Calculated properties

## potassium tantalum niobium selenide K₃Ta₂NbSe₉ (space group P4/mmm)
MACE-MPA-0 (machine-learned potential) results
remark: without LO-TO splitting
highest-frequency Γ mode without LO–TO splitting: 188 cm-1

## yttrium fluoride YF₃ (space group P-3m1)
GGA-PBEsol results
remark: without LO-TO splitting
highest-frequency Γ mode without LO–TO splitting: 424 cm-1
measured: YF3 (Pnma): highest zone-centre phonon 514 cm⁻¹ (295 K, polarized Raman)